Simulation summary

[DFT-r2SCAN] Pt2O3 [Ama2]: volume = 12.9 Å^3/atom
[DFT-r2SCAN] ZnMo2O5 [P3m1, no. 156]: volume = 11.0 Å^3/atom
[DFT-r2SCAN] BaMnSbSe4 [Pnnm, no. 58]: volume = 32.5 Å^3/atom
[r2SCAN+rVV10] TiP3N6 [P1]: volume = 10.9 Å^3/atom
[DFT-r2SCAN] YNi2Sn [Fm-3m]: volume = 16.7 Å^3/atom
[r2SCAN+rVV10] SnNbO3 [P-1, no. 2]: volume = 16.0 Å^3/atom
[DFT-r2SCAN] Tl3PbNi4O14 [R-3m]: volume = 10.7 Å^3/atom
[DFT-r2SCAN] indium(II) oxide (InO) [I4/mmm, no. 139]: volume = 18.2 Å^3/atom
[optB86b-vdW] Ga2GeSi2Te3 [R3m, no. 160]: volume = 27.2 Å^3/atom
[DFT-r2SCAN] BaCaPd2O5 [Cmc21]: volume = 13.7 Å^3/atom
[DFT-r2SCAN] Ti3Mn2Si3 [P6_3/mcm, no. 193]: volume = 13.6 Å^3/atom
[DFT-r2SCAN] tetragonal strontium acetylide: volume = 19.1 Å^3/atom; vs experimental value: volume = 19.09 Å³/atom (diffraction)